Computed values

When Br$_{\mathrm{S}}$ in a sheet of gallium(II) sulfide (substituted fraction x = 1/18) is calculated with PBEsol (remark: doubtful), the electron work function is 4.1 eV.
We ran PBE on Hf$_2$Zr$_2$CN$_3$(11$\bar{2}$0) surface [R3m] (4.8 Å thin film) and found that its electron work function is 3.3 eV.
When the (010) surface of TaNbAsP [Imm2] (6.8 Å film) is calculated with r2SCAN, the electron work function is 4.8 eV.
When PdAu(110) surface [Pm$\bar{3}$m] (13.7 Å thin film) is calculated with rev-vdW-DF2, the electron work function is 5.6 eV.
When Ti$_2$V$_2$CN(100) surface [C2/m] (10.2 Å thin film) is calculated with optB88-vdW, the electron work function is 3.0 eV.
When a 2D form of Ti$_2$Sn$_2$MoSe$_{10}$ [C2] (1-layer-thick film) is calculated with rev-vdW-DF2, the electron work function is 5.6 eV.
When the (100) surface of La2Sb [I4/mmm] (6.9 Å film) is calculated with PBEsol, the electron work function is 2.8 eV.
Experimentally, PtSn4 (orthorhombic PtSn4, Ccce) has a work function of 4.7 eV (film, (010) face, photoemission secondary electron cut-off). We ran r2SCAN on PtSn$_4$(110) surface [Ccce] (5.6 Å thin film) and found that its electron work function is 4.5 eV.
When CrSi2-type tantalum digermanide(0001) surface (9.0 Å thin film) is calculated with rVV10, the electron work function is 4.5 eV.
When B1 cadmium oxide(110) surface (5.1 Å thin film) is calculated with LDA, the electron work function is 4.8 eV.
When a (001)-cut slab of Ta$_3$Ge$_2$Si$_4$ (approximately 13 Å in thickness, {0001}-oriented with respect to the parent hexagonal axes) is calculated with PBEsol, the electron work function is 4.3 eV.
We ran r2SCAN on a (11$\bar{2}$0)-cut slab of bismuth (about 14 Å thick, with arsenic in place of the outermost bismuth) and found that its electron work function is 4.6 eV.